{"formula": "monoclinic Mg₄Se₂I₃Br", "sg": "Cm", "xc": "r²SCAN+D3(BJ)-ATM", "volume [Å³ per atom]": 27.5}
{"formula": "hexagonal SiO₂", "sg": "P6₃22", "case": "uniaxial [11̄00] strain of -2%", "xc": "HSE06", "volume [Å³ per atom]": 15.7, "experimental value": "unstrained SiO2 (P3221): volume = 13.03 Å³/atom (diffraction)"}